Calculated properties

Formula & Space group & Case & lab value & Functional & Remark & Result \\
\hline
LaFeSi & P4/nmm & (100) surface, 12.1 Å film & - & DFT (PBE) & doubtful & density of electronic states g(E) within roughly 0.2 eV on either side of the Fermi level 1.159 states/eV per atom \\
rock-salt TiC & Fm-3m & (001) surface, 4.3 Å film & work function 3.8 eV ((001) face, experiment quoted from Oshima et al.) & DFT (PBEsol) & - & work function φ 3.94 eV \\